{"formula": "cubic nickel chromite", "case": "-1.5% [001] uniaxial strain", "xc": "rigid-ion Morse (force field)", "strain energy [meV atom⁻¹]": 1.047, "uniaxial stress (tension positive) [GPa]": -2.061}
{"formula": "W3S4Se2", "case": "isolated sheet, uniaxial ε = -1.5% along the shortest lattice translation", "xc": "Stillinger-Weber (force field)", "strain energy [meV atom⁻¹]": 2.541, "uniaxial stress as force per unit width (positive for tension) [N/m]": -1.874}
{"formula": "tetragonal LaMnAg2", "sg": "#123", "xc": "r²SCAN", "calculated band gap [eV]": 0.00}
{"formula": "MnFeTi2O6", "sg": "R3", "case": "at 4.5 GPa", "xc": "PBEsol", "volume [Å^3/atom]": 9.9}
{"formula": "Zr4SSe7", "case": "sheet, +1.5% biaxial strain in its plane", "xc": "GFN1-xTB (tight binding)", "calculated minimum direct band gap [eV]": 0.733}
{"formula": "trigonal Ga2AlN3", "sg": "#156", "xc": "PBEsol", "volume [Å^3/atom]": 11.1}
{"formula": "trigonal cesium bismuth bromide", "sg": "#164", "case": "+4.5% uniaxial deformation along [1-100], cell otherwise fixed", "xc": "PBEsol", "mean electronic dielectric constant ε∞": 3.996, "n_avg (long-wavelength limit, mean over directions)": 1.999}
{"formula": "monoclinic Zr3CN2", "sg": "#12", "case": "C2/m atomic arrangement with 50% mixed pairs", "xc": "TPSS", "remark": "doubtful: it includes the strain energy of another functional's geometry", "relative energy vs. the C2/m ordering with 44% heteroatomic pairs [meV atom⁻¹]": 0.182}
{"formula": "orthorhombic ordered Cs0.75Rb0.25Cl", "sg": "#65", "xc": "HSE06@PBE", "calculated minimum direct band gap [eV]": 6.241}
{"formula": "PtTe2", "sg": "P-3m1", "xc": "optB88-vdW", "density of states within about 0.2 eV of the Fermi energy [states/eV per atom]": 0.415, "avg. Fermi velocity vF [10⁵ m/s]": 5.683, "Drude plasma energy ħω_p averaged over directions [eV]": 4.496, "ab-plane unscreened plasma frequency [eV]": 4.666, "intraband plasma frequency ωp (E ∥ c) [eV]": 4.133, "ρ × λ (directional average) [10⁻¹⁶ Ω m²]": 17.10, "observed": "plasma energy = 3.43 eV (in the basal plane, at 10 K, from infrared reflectivity, on a single crystal), plasma energy = 3.43 eV (in the basal plane, 10 K, Drude-Lorentz fit to infrared conductivity)"}
{"formula": "trigonal Ga6NAs5", "sg": "#156", "xc": "MACE-MPA-0+D3(BJ) (machine-learned potential)", "softest optical mode frequency at q = 0 (negative if unstable) [cm⁻¹]": 35.19}
{"formula": "rhombohedral ordered AlP0.8As0.2", "sg": "#160", "xc": "PET-MAD-S 1.6+D3(BJ) (machine-learned potential)", "volume [Å^3/atom]": 20.7}
{"formula": "RuCuAl4", "sg": "P4/nmm", "xc": "r²SCAN", "calculated band gap [eV]": 0.00}
{"formula": "BiFe2AlO6", "sg": "R3", "xc": "r²SCAN", "a [Å]": 5.217, "lattice constant c [Å]": 13.95, "density ρ [g/cm^3]": 6.725, "mean nearest-neighbour distance [Å]": 1.970}
{"formula": "B1 hafnium monocarbide", "case": "(001) in-plane biaxial strain of -1%", "xc": "PBEsol", "volume [Å^3/atom]": 12.0}
{"formula": "trigonal NbVCSn", "sg": "#156", "case": "under an applied pressure of 12 GPa", "xc": "PBE", "volume [Å^3/atom]": 16.0}
{"formula": "rhombohedral La3ScO6", "sg": "#148", "xc": "PBE", "volume [Å^3/atom]": 16.7}
{"formula": "Ga4N3Cl3", "case": "isolated sheet", "xc": "LDA", "remark": "doubtful", "VBM depth below vacuum [eV]": 6.79}
{"formula": "hexagonal Cu2ScAlO4", "sg": "#187", "case": "under biaxial strain of +3% in the (11-20) plane, other dimensions fixed", "xc": "PBEsol", "strain energy [meV atom⁻¹]": 25.95, "half-trace of the in-plane stress tensor (compression negative) [GPa]": 11.79}
{"formula": "rhombohedral ordered Hf0.25Zr0.75O2", "sg": "#166", "case": "under an applied pressure of 2.5 GPa", "xc": "PBE", "calculated minimum direct band gap [eV]": 3.729}
{"formula": "orthorhombic ordered TiSi0.5Ge0.5", "sg": "#47", "xc": "MACE-MPA-0 (machine-learned potential)", "volume [Å^3/atom]": 15.5}
{"formula": "monoclinic ordered Al0.2Ga0.8P0.2As0.8", "sg": "#8", "xc": "GFN1-xTB (tight binding)", "arithmetic mean of the Voigt and Reuss shear moduli [GPa]": 29.95, "Young's modulus (Voigt–Reuss–Hill average) [GPa]": 76.46, "VRH Poisson's ratio": 0.277, "HV (empirical estimate) [GPa]": 4.522, "aggregate compressional wave velocity VP [km s⁻¹]": 4.612, "isotropic aggregate VS [km s⁻¹]": 2.563}
{"formula": "B4As3Sb", "sg": "Cm", "case": "-2% biaxial strain in the (001) plane", "xc": "PET-MAD-S 1.6 (machine-learned potential)", "strain energy [meV atom⁻¹]": 10.84, "half-trace of the in-plane stress tensor (compression negative) [GPa]": -6.143}
{"formula": "Li2S", "sg": "Fm-3m", "xc": "WC", "calculated band gap [eV]": 3.17}
{"formula": "orthorhombic Li4Gd7Zn4Si10", "sg": "#65", "xc": "PBE+U", "largest local magnetic moment (spin contribution) [Bohr magnetons]": 6.930}
{"formula": "tetragonal KTaO2S", "sg": "#99", "xc": "PET-OMat-S (machine-learned potential)", "C44 [GPa]": 30.70, "VRH Poisson's ratio": 0.253, "aggregate compressional wave velocity VP [km s⁻¹]": 4.853, "isotropic aggregate VS [km s⁻¹]": 2.791, "elastic-constant Debye temperature TD [K]": 346.4}
{"formula": "orthorhombic Pb2ZrSnO6", "sg": "#25", "xc": "HSE06@PBE", "calculated band gap [eV]": 3.85}
{"formula": "Bi4O4Cl3Br", "sg": "Amm2", "case": "-3% biaxial strain in the (001) plane", "xc": "SevenNet-0+D3(BJ) (machine-learned potential)", "strain energy [meV atom⁻¹]": 14.73, "half-trace of the in-plane stress tensor (compression negative) [GPa]": -4.254}
{"formula": "trigonal NaHgNiF6", "sg": "#163", "xc": "r²SCAN", "largest local magnetic moment (spin contribution) [Bohr magnetons]": 2.190}
{"formula": "LaYO3", "sg": "P3m1", "xc": "GW (G0W0 from PBE)", "calculated band gap [eV]": 5.69}
{"formula": "hexagonal lithium arsenide", "sg": "#194", "xc": "PBEsol", "volume [Å^3/atom]": 16.0, "observed": "volume = 16.27 Å³/atom (diffraction)"}
{"formula": "TaSbO5", "sg": "Pm", "xc": "GW (G0W0 from PBEsol)", "calculated minimum direct band gap [eV]": 3.352}